Simulation summary

Q: What does DFT-r2SCAN give for tetragonal Eu3GaO (I4/mcm, no. 140)?
A: The cell volume per atom is 24 Å³/atom.

Task: estimate the DFT-r2SCAN result for hexagonal HfAuIn (P-62m, no. 189).
Answer: cell volume per atom 20 Å³/atom

Task: estimate the DFT-r2SCAN result for La3SnN (Cmcm).
Answer: cell volume per atom 27 Å³/atom

Q: What does DFT-r2SCAN give for Ir4Ga3Al (Im-3m)?
A: The cell volume per atom is 14 Å³/atom.

Experiment gives TaTe2 (C2/m) a volume of 26.32 Å³/atom (diffraction).
Q: What does r2SCAN+rVV10 give for rhombohedral tantalum ditelluride (TaTe2) (R3m, no. 160)?
A: The cell volume per atom is 28 Å³/atom.

Task: estimate the DFT-r2SCAN result for rhombohedral Pt2Nb7N6 (R3m, no. 160).
Answer: cell volume per atom 12 Å³/atom

Q: What does DFT-r2SCAN give for monoclinic La6Bi8O21 (C2/m, no. 12)?
A: The cell volume per atom is 18 Å³/atom.

Q: What does DFT-r2SCAN give for tetragonal AcGe3 (I4/mmm, no. 139)?
A: The cell volume per atom is 23 Å³/atom.

Q: What does DFT-r2SCAN give for IrIn3 (P42/mnm)?
A: The cell volume per atom is 22 Å³/atom.

Task: estimate the DFT-HSE06 result for monoclinic Li2AgGaSiS5 (P21, no. 4).
Answer: cell volume per atom 20 Å³/atom

Task: estimate the DFT-r2SCAN result for monoclinic La6Ac2O10NF (P2/m, no. 10).
Answer: cell volume per atom 17 Å³/atom

Task: estimate the DFT-r2SCAN result for GaVO4 (C2/m).
Answer: cell volume per atom 11 Å³/atom

Experiment gives LiBr (Fm-3m) a volume of 20.81 Å³/atom (diffraction).
Task: estimate the r2SCAN+rVV10 result for LiBr (F-43m).
Answer: cell volume per atom 24 Å³/atom

Q: What does r2SCANh give for tetragonal magnesium bismuthate (Bi2MgO6) (P42/mnm, no. 136)?
A: The cell volume per atom is 13 Å³/atom.

Q: What does r2SCAN+U give for triclinic Cr2GeSb4O13 (P-1, no. 2)?
A: The cell volume per atom is 12 Å³/atom.

Q: What does DFT-r2SCAN give for orthorhombic NbCoAl (Pnma, no. 62)?
A: The cell volume per atom is 14 Å³/atom.

Task: estimate the DFT-r2SCAN result for triclinic Rb2TeCl2F4 (P-1, no. 2).
Answer: cell volume per atom 25 Å³/atom

Q: What does r2SCAN+U give for tetragonal Mg3NiO4 (P4/m, no. 83)?
A: The cell volume per atom is 14 Å³/atom.

Q: What does r2SCAN+rVV10 give for BaSrTa2O4N2 (Pmma)?
A: The cell volume per atom is 13 Å³/atom.

Q: What does r2SCAN+rVV10 give for TlGd4Al3Ta2O16 (Cc)?
A: The cell volume per atom is 12 Å³/atom.

Task: estimate the HSE06+D3 result for hexagonal hafnium dichloride (HfCl2) (P63/mmc, no. 194).
Answer: cell volume per atom 20 Å³/atom

Q: What does DFT-r2SCAN give for monoclinic Pt7Cu3Al2 (C2/m, no. 12)?
A: The cell volume per atom is 14 Å³/atom.

Task: estimate the HSEsol result for rhombohedral C51O (R3, no. 146).
Answer: cell volume per atom 6 Å³/atom

Task: estimate the DFT-r2SCAN result for ZrRh3Au2 (R3m).
Answer: cell volume per atom 16 Å³/atom

Task: estimate the DFT-r2SCAN result for ScHfN2 (P63/mmc).
Answer: cell volume per atom 11 Å³/atom

Task: estimate the r2SCAN+rVV10 result for V4ZnSb2 (I4/mcm).
Answer: cell volume per atom 18 Å³/atom

Task: estimate the r2SCAN+U result for orthorhombic ZnFeCr4O8 (F222, no. 22).
Answer: cell volume per atom 10 Å³/atom

Task: estimate the r2SCAN+rVV10 result for tetragonal EuHg23Cd8S32 (P-42m, no. 111).
Answer: cell volume per atom 26 Å³/atom

Task: estimate the DFT-r2SCAN result for rhombohedral BiInSn6Te8 (R3m, no. 160).
Answer: cell volume per atom 33 Å³/atom

Q: What does r2SCAN+D3 give for orthorhombic Sr6C (Pnma, no. 62)?
A: The cell volume per atom is 46 Å³/atom.

Q: What does DFT-r2SCAN give for cubic HfTiW4 (F-43m, no. 216)?
A: The cell volume per atom is 18 Å³/atom.

Q: What does r2SCANh give for Ag16Al8B7PSe32 (P-4)?
A: The cell volume per atom is 22 Å³/atom.